First-principles data

Sr$_{2}$Ag$_{3}$ZnAl$_{4}$ intermetallic (C222), Li$_{Ag}$ (4-fold site), substituted fraction x = 1/9 by DFT (r2SCAN) -> density of states N(E) averaged over approximately E$_{F}$ ± 0.4 eV 0.434 states/eV per atom
rhombohedral Ni$_{7}$Y$_{2}$ by r2SCAN+rVV10 -> magnetization M 0.20 μB/atom [experimental value: saturation moment per atom 0.06244 μB (3-layer polytype, polycrystal, 5 K, magnetisation to 9 T)]
Ca$_{5}$Mg$_{4}$Y intermetallic (P4/mmm) by DFT-PBEsol -> bulk modulus 26 GPa
TiPtAl intermetallic (P6$_{3}$/mmc), neutral V$_{Ti}$, 36-atom host supercell by hybrid DFT (HSE06) -> density of states N(E) averaged over approximately E$_{F}$ ± 0.4 eV 0.505 states/eV per atom
RhZn$_{2}$Al$_{6}$ intermetallic (P$\bar{6}$2m), (10$\bar{1}$0)-oriented surface, 12.3 Å thin film by DFT (r2SCAN) -> mean nearest-neighbour distance 2.587 Å, film thickness measured between the outermost atomic centers 10.71 Å, shortest interatomic contact 2.534 Å
iron silver sulfide Fe$_{2}$AgS$_{3}$ (Cmce), N$_{S}$ (4-fold site), substituted fraction x = 1/12 by DFT (LDA) (remark: doubtful: it includes the strain energy of another functional's geometry) -> substitutional energy 0.88 eV
Y2CuAl7 (P4mm), neutral Al vacancy (site 2 of 5), 30-atom cell, from the pure elements by DFT (r2SCAN) -> defect formation enthalpy ΔH$_{f}$ 0.35 eV
MoNi$_{5}$ intermetallic (P$\bar{6}$2m), (10$\bar{1}$0)-oriented surface, 3.8 Å thin film by DFT (r2SCAN) -> mean nearest-neighbour distance 2.462 Å, film thickness measured between the outermost atomic centers 2.531 Å, shortest interatomic contact 2.453 Å
YRh$_{2}$Zn$_{4}$ intermetallic (P4$_{2}$/mnm), (100)-oriented surface, 11.0 Å thin film by BEEF-vdW (remark: doubtful: it includes the strain energy of another functional's geometry) -> surface energy σ 1.35 J/m2
CdHgS2 (Pmc21) by Stillinger-Weber (force field) -> V/N 25.0 Å^3/atom
ordered Ta$_{0.6}$Nb$_{0.4}$C (Immm) by DFT (LDA) (remark: doubtful: it includes the strain energy of another functional's geometry) -> enthalpy of formation -0.70 eV/atom
Fe$_{5}$Co intermetallic (P$\bar{3}$m1), (11$\bar{2}$0)-oriented surface, 4.0 Å thin film by PBEsol+SOC -> surface energy σ 2.74 J/m2
Sr$_{3}$NBi (P6$_{3}$/mmc), (11$\bar{2}$0)-oriented surface, 14.5 Å thin film by DFT-PBEsol -> surface energy σ 0.69 J/m2
CoBaSO (P2$_{1}$/m), Sr$_{Ba}$, substituted fraction x = 1/8 by DFT-PBEsol -> substitutional energy 0.11 eV
vanadia (P2$_{1}$/c), N$_{O}$ (site 3 of 3), 10% N-doped by rVV10 -> net spin magnetisation per cell 1 Bohr magnetons, max. atomic spin moment m$_{s}$ 0.534 Bohr magnetons
strontium metaniobate (Pbam) by SevenNet-0 (machine-learned potential) -> V/N 14.0 Å^3/atom [experimental value: SrNb2O6 (P21/c): volume 13.18 Å³/atom (diffraction)]
B1 zinc monoxide, Pt$_{Zn}$, substituted fraction x = 1/27 by DFT-PBEsol -> substitutional energy 3.92 eV
Zr3MoSi2 (Pmc21), neutral Zr vacancy (site 3 of 3), 24-atom cell, from the pure elements by DFT-PBEsol -> defect formation enthalpy ΔH$_{f}$ 3.46 eV
scheelite-type potassium tetraoxotechnetate(VII), (001)-oriented surface, 6.3 Å thin film by hybrid DFT (HSE06) -> calculated energy band gap 4.89 eV
yttrium scandium sulfide YSc$_{5}$S$_{6}$ (C2/m), (010)-oriented surface, 11.0 Å thin film by r2SCAN+SOC -> surface energy σ 1.06 J/m2
BaCu$_{2}$Ga$_{5}$ intermetallic (Immm), (010)-oriented surface, 10.6 Å thin film by hybrid DFT (HSE06) -> E$_{vac}$ − E$_{F}$ 3.97 eV
Ta$_{8}$Zn intermetallic (I4/mmm), (100)-oriented surface, 9.6 Å thin film by DFT-PBEsol -> E$_{vac}$ − E$_{F}$ 4.03 eV
AgYSrSSe$_{2}$ (Cmcm) by DFT (r2SCAN) -> bulk modulus 54 GPa
Mo$_{3}$NbSSe$_{7}$ (P3m1), Sb$_{S}$, substituted fraction x = 1/4 by hybrid DFT (HSE06) (remark: doubtful: it includes the strain energy of another functional's geometry) -> substitutional energy 2.22 eV
Ba3Ag5 (Cmcm), (110) surface, 8.9 Å film by DFT-PBEsol -> surface energy σ 0.68 J/m2
scandium rhodium platinum boride Sc$_{2}$Rh$_{4}$Pt$_{2}$B (I4/mmm), C$_{B}$, substituted fraction x = 1/4 by DFT (r2SCAN) -> density of states N(E) averaged over approximately E$_{F}$ ± 0.4 eV 0.610 states/eV per atom
BaPdAs (P-6m2), (11-20) surface, 8.6 Å film by hybrid DFT (HSE06) -> E$_{vac}$ − E$_{F}$ 3.23 eV
InBi (P-6m2), (11-20) surface, 15.4 Å film by DFT (LDA) -> density of states N(E) averaged over approximately E$_{F}$ ± 0.2 eV 0.448 states/eV per atom
nickel cobalt germanide NiCo$_{2}$Ge$_{2}$ (P$\bar{6}$m2), (11$\bar{2}$0)-oriented surface, 7.7 Å thin film by hybrid DFT (HSE06) (remark: not the ground state) -> calculated energy band gap 0.00 eV
Sc2Bi2Sb2Te9 (Cm), sheet, 1 layer by rVV10 -> cleavage energy E$_{cl}$ 0.38 J/m2
Hg$_{4}$TeSO$_{8}$ (P2), ultrathin sheet, thickness 1 layer by HSE06@PBE -> E$_{vac}$ − E$_{CBM}$ 4.25 eV
Co$_{2}$PtNi intermetallic (I4/mmm), (100)-oriented surface, 3.6 Å thin film by HSE12s -> calculated energy band gap 0.00 eV